DFT results

Calculations on the (010) surface of orthorhombic MgSiN2 in Pna21 (16.2 Å film) with SCAN yield an electron affinity (EA) of 2.3 eV.

Experiment gives GeS (Pnma) an electron affinity of 4.11 eV (photoemission ionisation energy minus band gap). Calculations on a 2D form of orthorhombic germanium monosulfide in Pnma, orthorhombic (2 layers thick) with LDA+SOC yield an electron affinity (EA) of 3.8 eV.

With r2SCAN+rVV10, we obtain for a sheet of tetragonal AgI in P4/nmm (3 layers) an electron affinity (EA) of 3.9 eV.

Calculations on the (11-20) surface of Ca3S2Se in P-6m2 (8.0 Å film) with r2SCAN+rVV10 yield an electron affinity (EA) of 2.2 eV.

With GGA-PBE, we obtain for the (100) surface of SrCu2O3 in Pmmn (6.0 Å film) an electron affinity (EA) of 3.8 eV.

When the (10-10) surface of ZnO (P63mc) is measured, the electron affinity is 4.6 eV ((10-10) face). Calculations on the (101̄0) surface plane of wurtzite zinc oxide (film thickness 5.6 Å) with GGA-PBEsol yield an electron affinity (EA) of 4.6 eV.

With LDA, we obtain for the (010) surface plane of GaAl₂P₃ in Imm2, orthorhombic (film thickness 5.8 Å) an electron affinity (EA) of 5.2 eV.

With HSE06@PBE, we obtain for the (11-20) surface of InAl2P3 in P3m1 (6.0 Å film) an electron affinity (EA) of 4.7 eV.

Calculations on a 2D form of HfSSe in P3m1, trigonal (1-layer slab) with GGA-PBE (remark: doubtful) yield an electron affinity (EA) of 5.1 eV.

Calculations on a film, in (110) orientation, of gallium nitride (film thickness ~11 Å) with PBE0@PBE yield an electron affinity (EA) of 3.5 eV.

With GGA-PBE, we obtain for the (110) surface plane of chalcopyrite silver gallium selenide (film thickness 8.4 Å) an electron affinity (EA) of 4.2 eV.

Calculations on a 2D form of MoSeTe in P3m1, trigonal (1-layer slab) with HSE06@PBE (remark: doubtful) yield an electron affinity (EA) of 3.8 eV.

Experimentally, GaSe (phase not stated) has an electron affinity of 3.35 eV. With rev-vdW-DF2, we obtain for a 2D form of delta-gallium selenide in P6₃mc, hexagonal (2 layers thick) an electron affinity (EA) of 4.3 eV.

With GGA-PBEsol, we obtain for the (112̄0) surface plane of CuPt-ordered InP₀.₅As₀.₅ in R3m, rhombohedral (film thickness 4.2 Å) an electron affinity (EA) of 3.6 eV.

Calculations on the (001) surface plane of β-TaNO in P2₁/c, monoclinic (film thickness 10.1 Å) with LDA yield an electron affinity (EA) of 5.5 eV.

Calculations on a neutral S antisite on the Se site in a sheet of TlGaSSe (supercell size: 36 atoms) with GGA-PBE (remark: doubtful) yield an electron affinity (EA) of 4.8 eV.

Measurements on PbS (Fm-3m) find an electron affinity of 4.6 eV (300 K). Calculations on the (001) surface plane of galena (lead sulfide) (film thickness 8.8 Å) with HSE06@PBE yield an electron affinity (EA) of 3.3 eV.

Calculations on the (100) surface plane of ordered GaP₀.₅As₀.₅ in Pmn2₁, orthorhombic (film thickness 7.9 Å) with r²SCAN yield an electron affinity (EA) of 4.1 eV.

Experiment gives SiO2 (amorphous) an electron affinity of 0.9 eV (300 K, approximate). Calculations on the (110) surface plane of stishovite (silica) in P4₂/mnm, tetragonal (film thickness 11.8 Å) with HSE06@PBE yield an electron affinity (EA) of 3.3 eV.

Calculations on the (100) surface plane of boron thiophosphate in I4̄, tetragonal (film thickness 13.2 Å) with PBE0@PBE yield an electron affinity (EA) of 2.7 eV.

With GGA-PBE, we obtain for the (112̄0) surface plane of ordered In₀.₅Al₀.₅Sb in R3m, rhombohedral (film thickness 4.5 Å) an electron affinity (EA) of 3.8 eV.

With HSE, we obtain for a sheet of SnGeSb4Te8 an electron affinity (EA) of 4.1 eV.

With GGA-PBE, we obtain for a 2D form of SrCdBr₄ an electron affinity (EA) of 4.2 eV.

Experiment gives BN (cubic, F-43m) an electron affinity of -0.3 eV. With HSE06@PBE, we obtain for the (101̄0) surface plane of w-boron nitride (film thickness 15.5 Å) an electron affinity (EA) of 2.0 eV.